Calculations on Nb$_{2}$Se$_{5}$ (niobium selenide) in Pmmn with DFT (LDA) yield an average volume per atom of 28.2 Å3/atom.
With SevenNet-l3i5 (machine-learned potential), we obtain for AuAgSn$_{8}$ intermetallic in C222 (biaxially strained by +0.75% in the (001) plane) an average volume per atom of 26.6 Å3/atom.
Calculations on Ta$_{4}$MnS$_{8}$ (tantalum manganese sulfide) in P6$_{3}$/mmc (biaxially strained by +1.2% in the (0001) plane) with CHGNet 0.3.0 (machine-learned potential) yield an average volume per atom of 19.3 Å3/atom.
With PBE+U, we obtain for SrPr2MnO5 in I4/mcm an average volume per atom of 15.2 Å3/atom.
With DFT (LDA), we obtain for W$_{2}$CSi in R$\bar{3}$m an average volume per atom of 12.5 Å3/atom.
Calculations on L12 Ni$_{3}$Pd (FM ordering) with DFT-r2SCAN yield an average volume per atom of 11.8 Å3/atom.
Calculations on Ca3Hf3Cd2C2 in P-4m2 (-3% biaxial strain in the (001) plane) with DFT-r2SCAN yield an average volume per atom of 20.5 Å3/atom.
With MACE-MPA-0 (machine-learned potential), we obtain for GaAlSb2 in P3m1 an average volume per atom of 29.9 Å3/atom.
Calculations on ordered Cs$_{0.5}$K$_{0.5}$CrF$_{4}$ in P4/nmm with PBE+U yield an average volume per atom of 16.1 Å3/atom.
With DFT-PBEsol, we obtain for WRu3O8 in P2/m an average volume per atom of 10.6 Å3/atom.
Calculations on ordered ZnS$_{0.25}$Se$_{0.25}$Te$_{0.5}$ in P3m1 with DFT-PBEsol yield an average volume per atom of 24.2 Å3/atom.
Calculations on Al2AsP in P-4m2 with DFT (LDA) yield an average volume per atom of 21.4 Å3/atom.
With MACE-MPA-0 (machine-learned potential), we obtain for In4GeO8 in C2/m an average volume per atom of 14.1 Å3/atom.
With DFT-PBE, we obtain for ordered Ga$_{0.5}$Al$_{1.5}$O$_{3}$ in Cm an average volume per atom of 9.9 Å3/atom.
With DFT (LDA), we obtain for PbBi$_{2}$S$_{2}$Te$_{2}$ in R3m an average volume per atom of 28.2 Å3/atom.
With PET-OMAD-S (machine-learned potential), we obtain for CuAlAsBr in I2$_{1}$2$_{1}$2$_{1}$ an average volume per atom of 23.2 Å3/atom.
In experiments on NiAl (Pm-3m) at ambient pressure, the volume is 11.96 Å³/atom (diffraction). With DFT (LDA), we obtain for B2 nickel monoaluminide in Pm$\bar{3}$m (at a pressure of 8 GPa) an average volume per atom of 10.8 Å3/atom.
Calculations on CoAgCu$_{2}$Al$_{6}$ intermetallic in P3m1 (-1.6% strain applied along the [0001] axis) with SevenNet-l3i5 (machine-learned potential) yield an average volume per atom of 15.3 Å3/atom.
With PBEsol+D3, we obtain for ordered Mg$_{0.25}$Zn$_{0.75}$O in P3m1 (biaxially strained by +0.8% in the (0001) plane) an average volume per atom of 11.8 Å3/atom.
Calculations on ordered Ti$_{0.5}$Zr$_{0.5}$SiO$_{4}$ in I$\bar{4}$m2 with SevenNet-0 (machine-learned potential) yield an average volume per atom of 10.7 Å3/atom.
Calculations on MnFe$_{2}$V$_{2}$O$_{8}$ (manganese iron vanadium oxide) in Cmce with PBE+U yield an average volume per atom of 12.2 Å3/atom.
Calculations on Pb4C3Ge in P-4m2 (-3% biaxial strain in the (001) plane) with DFT-PBEsol yield an average volume per atom of 21.3 Å3/atom.
With DFT-PBEsol, we obtain for La$_{2}$Pd$_{2}$ZnSn intermetallic in Pc an average volume per atom of 22.8 Å3/atom.
Calculations on ordered CdS$_{0.5}$Se$_{0.5}$ in P4/nmm with r2SCAN+rVV10 yield an average volume per atom of 21.3 Å3/atom.